Within r2SCAN meta-GGA, TaW7 (I4/mmm) is found to have an elastic constant C33 of 521.5 GPa, an elastic constant C44 of 137.3 GPa, a Poisson's ratio (Hill average) of 0.294, a longitudinal speed of sound in a polycrystal of 5.141 km/s, a transverse speed of sound in a polycrystal of 2.779 km/s and an elastic Debye temperature of 365.6 K. scandium monophosphide (P63/mmc) was studied in r2SCAN meta-GGA, where its elastic constant C33 equals 240.6 GPa, its elastic constant C44 equals 76.88 GPa, its Poisson's ratio (Hill average) equals 0.222, its longitudinal speed of sound in a polycrystal equals 7.727 km/s, its transverse speed of sound in a polycrystal equals 4.620 km/s and its elastic Debye temperature equals 565.7 K. Within DFT (PBEsol), ScAsTe (P4/nmm) is found to have an elastic constant C33 of 121.3 GPa, an elastic constant C44 of 33.69 GPa, a Poisson's ratio (Hill average) of 0.274, a longitudinal speed of sound in a polycrystal of 4.616 km/s, a transverse speed of sound in a polycrystal of 2.575 km/s and an elastic Debye temperature of 307.7 K. Cu2GaScO4 (P-3m1) was studied in DFT (PBEsol), where its elastic constant C33 equals 440.7 GPa, its elastic constant C44 equals 22.95 GPa, its Poisson's ratio (Hill average) equals 0.353, its longitudinal speed of sound in a polycrystal equals 6.401 km/s, its transverse speed of sound in a polycrystal equals 3.054 km/s and its elastic Debye temperature equals 449.3 K. Rb3NbO4 (I-42m) was studied in HSE06 hybrid DFT, where its elastic constant C33 equals 38.39 GPa, its elastic constant C44 equals 11.84 GPa, its Poisson's ratio (Hill average) equals 0.359, its longitudinal speed of sound in a polycrystal equals 3.486 km/s, its transverse speed of sound in a polycrystal equals 1.636 km/s and its elastic Debye temperature equals 188.6 K. Zr3MoC4 (I4/mmm) was studied in r2SCAN meta-GGA, where its elastic constant C33 equals 524.5 GPa, its elastic constant C44 equals 165.8 GPa, its Poisson's ratio (Hill average) equals 0.210, its longitudinal speed of sound in a polycrystal equals 8.402 km/s, its transverse speed of sound in a polycrystal equals 5.091 km/s and its elastic Debye temperature equals 726.5 K. Within HSE06 hybrid DFT, Sc2PdGa2 (P4/mbm) is found to have an elastic constant C33 of 143.9 GPa, an elastic constant C44 of 73.35 GPa and a Poisson's ratio (Hill average) of 0.288. MgAg2Sn (P4/mmm) was studied in DFT-LDA, where its elastic constant C33 equals 122.3 GPa, its elastic constant C44 equals 29.23 GPa, its Poisson's ratio (Hill average) equals 0.370, its longitudinal speed of sound in a polycrystal equals 3.918 km/s, its transverse speed of sound in a polycrystal equals 1.778 km/s and its elastic Debye temperature equals 226.2 K. Within HSE06 hybrid DFT, ScZrNi4Al2 (P-6m2) is found to have an elastic constant C33 of 197.8 GPa, an elastic constant C44 of 39.93 GPa, a Poisson's ratio (Hill average) of 0.352, a longitudinal speed of sound in a polycrystal of 5.753 km/s, a transverse speed of sound in a polycrystal of 2.748 km/s and an elastic Debye temperature of 378.1 K. Within DFT (PBEsol), LaYNi4Ga2 (P-6m2) is found to have an elastic constant C33 of 111.4 GPa, an elastic constant C44 of 26.22 GPa, a Poisson's ratio (Hill average) of 0.324, a longitudinal speed of sound in a polycrystal of 4.419 km/s, a transverse speed of sound in a polycrystal of 2.256 km/s and an elastic Debye temperature of 294.1 K. Within HSE06 hybrid DFT, Ba2BiBr (R-3m) is found to have an elastic constant C33 of 23.48 GPa, an elastic constant C44 of 12.49 GPa, a Poisson's ratio (Hill average) of 0.259, a longitudinal speed of sound in a polycrystal of 2.569 km/s, a transverse speed of sound in a polycrystal of 1.465 km/s and an elastic Debye temperature of 137.5 K. Within r2SCAN meta-GGA, CuInTe2 (I-42d) is found to have an elastic constant C33 of 67.19 GPa, an elastic constant C44 of 29.62 GPa, a Poisson's ratio (Hill average) of 0.308, a longitudinal speed of sound in a polycrystal of 3.627 km/s, a transverse speed of sound in a polycrystal of 1.911 km/s and an elastic Debye temperature of 204.0 K. Measurements on CuInTe2 (I-42d) find a Poisson's ratio of 0.313, a longitudinal speed of sound of 3.52 km/s (at room temperature, by ultrasonic pulse-echo, on a polycrystal), a transverse speed of sound of 1.853 km/s (polycrystal, 295 K, ultrasonic pulse-echo) and a Debye temperature of 195.1 K (low-temperature limit). Within HSE06 hybrid DFT, Mg2Cd3Se5 (I-4m2) is found to have an elastic constant C33 of 61.09 GPa, an elastic constant C44 of 24.19 GPa, a Poisson's ratio (Hill average) of 0.348, a longitudinal speed of sound in a polycrystal of 3.937 km/s, a transverse speed of sound in a polycrystal of 1.903 km/s and an elastic Debye temperature of 209.9 K. Within HSE06 hybrid DFT, BaZrO3 (R-3) (on the lattice of SrZrO3) is found to have an elastic constant C33 of 149.0 GPa, an elastic constant C44 of 43.43 GPa, a Poisson's ratio (Hill average) of 0.341, a longitudinal speed of sound in a polycrystal of 5.696 km/s, a transverse speed of sound in a polycrystal of 2.800 km/s and an elastic Debye temperature of 379.9 K. In the lab, unstrained BaZrO3 (Pm-3m) shows a Poisson's ratio of 0.31 and a Debye temperature of 544 K (from elastic constants, ultrasonic pulse echo). Nb5C4N (R-3m) was studied in DFT (PBEsol), where its elastic constant C33 equals 533.5 GPa, its elastic constant C44 equals 233.0 GPa, its Poisson's ratio (Hill average) equals 0.236, its longitudinal speed of sound in a polycrystal equals 8.606 km/s, its transverse speed of sound in a polycrystal equals 5.059 km/s and its elastic Debye temperature equals 752.3 K. Cs2MgH4 (I4/mmm) was studied in AM05, where its elastic constant C33 equals 22.47 GPa, its elastic constant C44 equals 8.20 GPa, its Poisson's ratio (Hill average) equals 0.170, its longitudinal speed of sound in a polycrystal equals 3.002 km/s, its transverse speed of sound in a polycrystal equals 1.893 km/s and its elastic Debye temperature equals 229.5 K.